| Crystal | Symmetry | System | Functional | Remark | Result | measured |
|---|---|---|---|---|---|---|
| RuAl2 | Fm-3m | fixed PtAl2 cell | SCAN | - | theoretical band gap 0.00 eV | unstrained RuAl2 (Fddd): band gap = 0.3 eV (polycrystal, 95% dense, Arrhenius fit of resistivity above 500 K) |
| CrNi2Te4 | C2/m | - | DFT (PBEsol) | - | net moment 0.34 μB/atom | - |
| Al3SiCP2N | Pm | Pm order with 46% unlike pairs | DFT (PBEsol) | - | density of states within about 0.4 eV of the Fermi level 0.072 states/eV per atom; energy relative to the Pm order with 62% unlike pairs 88.81 meV/atom | - |
| TaPtSe4 | P2/m | external pressure of 2 GPa | rev-vdW-DF2 | - | density of states within about 0.2 eV of the Fermi level 0.563 states/eV per atom | - |
| NaCaLaBr6 | P3 | - | optB88-vdW | - | theoretical smallest direct gap 3.118 eV | - |
| AuInS2 | P42/m | biaxially strained by +1% in the (001) plane | HSE06 hybrid DFT | - | theoretical smallest direct gap 4.203 eV; hole mass (harmonic mean over directions) 1.450 m_e | - |
| Li3GaTe4 | I-42m | - | r2SCAN meta-GGA | doubtful: two programs disagree under PBEsol | volume 29.3 Å³/atom | - |
| Ag3AsO4 (silver arsenate) | P-43n | external pressure of 8 GPa | DFT (PBEsol) | - | density of states within about 0.4 eV of the Fermi level 0.303 states/eV per atom | - |
| L12 HfPt3 | Pm-3m | - | rSCAN | - | volume 16.1 Å³/atom | HfPt3 (P63/mmc): volume = 15.83 Å³/atom (diffraction) |
| Hg3Cd2Se5 | R-3m | - | HSE06 hybrid DFT | - | theoretical band gap 0.00 eV | - |
| h-iron(II,III) oxide | Cmcm | external pressure of 15 GPa | optPBE-vdW | not the ground state | density of states within about 0.4 eV of the Fermi level 1.068 states/eV per atom; spin polarisation near the Fermi level -47.11 %; largest spin moment on one atom 3.565 μB | Fe3O4 (Fd-3m) at ambient pressure: ordered moment = 3.82 μB (for Fe, A site, polarized neutron diffraction) |
| C6H4S4 | P21/c | external pressure of 6 GPa | r2SCAN+D3(BJ) | - | theoretical smallest direct gap 0.879 eV | - |